Cu3WO6 (Ia-3) (temperature: 300) was studied in Boltzmann equation in PET-MAD, on a structure that the potential relaxed and DFT didn't, where its mean lattice thermal conductivity at 300 K by the Boltzmann equation in a learned potential equals 3.44 W/(m K), its lattice thermal conductivity in its best direction at 300 K by the Boltzmann equation in a learned potential equals 3.44 W/(m K), its lattice thermal conductivity in its worst direction at 300 K by the Boltzmann equation in a learned potential equals 3.44 W/(m K), its ratio of the best direction's lattice thermal conductivity to the worst's at 300 K by the Boltzmann equation in a learned potential equals 1.00, its mean lattice thermal conductivity with one isotope of each element at 300 K by the Boltzmann equation in a learned potential equals 3.44 W/(m K) and its mean width of the phonons, as a share of their frequency, at 300 K by the Boltzmann equation in a learned potential equals 5.20 %. half-Heusler YNiSb (temperature: 300) was studied in Boltzmann equation in PET-MAD, on a structure that the potential relaxed and DFT didn't, where its mean lattice thermal conductivity at 300 K by the Boltzmann equation in a learned potential equals 6.93 W/(m K), its lattice thermal conductivity in its best direction at 300 K by the Boltzmann equation in a learned potential equals 6.93 W/(m K), its lattice thermal conductivity in its worst direction at 300 K by the Boltzmann equation in a learned potential equals 6.93 W/(m K), its ratio of the best direction's lattice thermal conductivity to the worst's at 300 K by the Boltzmann equation in a learned potential equals 1.00, its mean lattice thermal conductivity with one isotope of each element at 300 K by the Boltzmann equation in a learned potential equals 7.08 W/(m K) and its mean width of the phonons, as a share of their frequency, at 300 K by the Boltzmann equation in a learned potential equals 1.02 %. In the lab, it shows a thermal conductivity of 2.3 W/(m K) (300 K, lattice part). Within Boltzmann equation in PET-MAD, on a structure that the potential relaxed and DFT didn't, Ga₂GeO₅ (P2₁/m) (temperature: 300) is found to have a mean lattice thermal conductivity at 300 K by the Boltzmann equation in a learned potential of 3.34 W/(m K), a lattice thermal conductivity in its best direction at 300 K by the Boltzmann equation in a learned potential of 5.80 W/(m K), a lattice thermal conductivity in its worst direction at 300 K by the Boltzmann equation in a learned potential of 1.88 W/(m K), a ratio of the best direction's lattice thermal conductivity to the worst's at 300 K by the Boltzmann equation in a learned potential of 3.08, a mean lattice thermal conductivity with one isotope of each element at 300 K by the Boltzmann equation in a learned potential of 3.35 W/(m K) and a mean width of the phonons, as a share of their frequency, at 300 K by the Boltzmann equation in a learned potential of 6.14 %. Within Boltzmann equation in PET-OMat, on a structure that the potential relaxed and DFT didn't, HgNiO₂ (R3̄m) (temperature: 300) is found to have a mean lattice thermal conductivity at 300 K by the Boltzmann equation in a learned potential of 18.86 W/(m K), a lattice thermal conductivity in its best direction at 300 K by the Boltzmann equation in a learned potential of 28.51 W/(m K), a lattice thermal conductivity in its worst direction at 300 K by the Boltzmann equation in a learned potential of 14.03 W/(m K), a ratio of the best direction's lattice thermal conductivity to the worst's at 300 K by the Boltzmann equation in a learned potential of 2.03, a mean lattice thermal conductivity with one isotope of each element at 300 K by the Boltzmann equation in a learned potential of 19.30 W/(m K) and a mean width of the phonons, as a share of their frequency, at 300 K by the Boltzmann equation in a learned potential of 1.61 %. MgCo₂As₂O₈ (Cmce) (temperature: 300) was studied in Boltzmann equation in PET-OMat, on a structure that the potential relaxed and DFT didn't, where its mean lattice thermal conductivity at 300 K by the Boltzmann equation in a learned potential equals 6.62 W/(m K), its lattice thermal conductivity in its best direction at 300 K by the Boltzmann equation in a learned potential equals 7.35 W/(m K), its lattice thermal conductivity in its worst direction at 300 K by the Boltzmann equation in a learned potential equals 6.04 W/(m K), its ratio of the best direction's lattice thermal conductivity to the worst's at 300 K by the Boltzmann equation in a learned potential equals 1.22, its mean lattice thermal conductivity with one isotope of each element at 300 K by the Boltzmann equation in a learned potential equals 6.63 W/(m K) and its mean width of the phonons, as a share of their frequency, at 300 K by the Boltzmann equation in a learned potential equals 2.00 %. Within Boltzmann equation in PET-MAD, on a structure that the potential relaxed and DFT didn't, Mg₂HgCdS₄ (R3m) (temperature: 300) is found to have a mean lattice thermal conductivity at 300 K by the Boltzmann equation in a learned potential of 3.50 W/(m K), a lattice thermal conductivity in its best direction at 300 K by the Boltzmann equation in a learned potential of 4.84 W/(m K), a lattice thermal conductivity in its worst direction at 300 K by the Boltzmann equation in a learned potential of 0.83 W/(m K), a ratio of the best direction's lattice thermal conductivity to the worst's at 300 K by the Boltzmann equation in a learned potential of 5.80, a mean lattice thermal conductivity with one isotope of each element at 300 K by the Boltzmann equation in a learned potential of 3.60 W/(m K) and a mean width of the phonons, as a share of their frequency, at 300 K by the Boltzmann equation in a learned potential of 3.63 %. Within Boltzmann equation in PET-OMat, on a structure that the potential relaxed and DFT didn't, CaCuO₂ (P4/mmm) (temperature: 300) is found to have a mean lattice thermal conductivity at 300 K by the Boltzmann equation in a learned potential of 6.88 W/(m K), a lattice thermal conductivity in its best direction at 300 K by the Boltzmann equation in a learned potential of 8.25 W/(m K), a lattice thermal conductivity in its worst direction at 300 K by the Boltzmann equation in a learned potential of 4.15 W/(m K), a ratio of the best direction's lattice thermal conductivity to the worst's at 300 K by the Boltzmann equation in a learned potential of 1.99, a mean lattice thermal conductivity with one isotope of each element at 300 K by the Boltzmann equation in a learned potential of 6.95 W/(m K) and a mean width of the phonons, as a share of their frequency, at 300 K by the Boltzmann equation in a learned potential of 4.80 %. Lu₄HfGeSiO₁₂ (C2) (temperature: 300) was studied in Boltzmann equation in PET-MAD, on a structure that the potential relaxed and DFT didn't, where its mean lattice thermal conductivity at 300 K by the Boltzmann equation in a learned potential equals 11.26 W/(m K), its lattice thermal conductivity in its best direction at 300 K by the Boltzmann equation in a learned potential equals 12.77 W/(m K), its lattice thermal conductivity in its worst direction at 300 K by the Boltzmann equation in a learned potential equals 10.21 W/(m K), its ratio of the best direction's lattice thermal conductivity to the worst's at 300 K by the Boltzmann equation in a learned potential equals 1.25, its mean lattice thermal conductivity with one isotope of each element at 300 K by the Boltzmann equation in a learned potential equals 11.32 W/(m K) and its mean width of the phonons, as a share of their frequency, at 300 K by the Boltzmann equation in a learned potential equals 1.35 %.